formula; symmetry; expt.; theory; result
CdTiTeO6; P-31c; -; DFT-r2SCAN; "average Bader volume per Cd atom 14.7 Å³; average Bader volume per Ti atom 6.9 Å³; average Bader volume per Te atom 8.5 Å³; average Bader volume per O atom 13.5 Å³"
AgF2; Pbcn; -; r²SCAN+rVV10; nearest-neighbour bond length d(Ag–F) 2.08 angstrom
Zn5Se4S; P3m1; ZnS0.2Se0.8 (P63mc): band gap = 2.84 eV (nanostructure, UV-vis absorption edge); DFT-r2SCAN; electronic band gap at the r2SCAN level without SOC 1.92 eV
V2WFe; P4/mmm; -; DFT-r2SCAN; "400–700 nm absorption cross section per volume of a sphere in water in the small-particle limit 10 μm²/μm³; 700–1350 nm absorption cross section per volume of a sphere in water in the small-particle limit 3.8 μm²/μm³"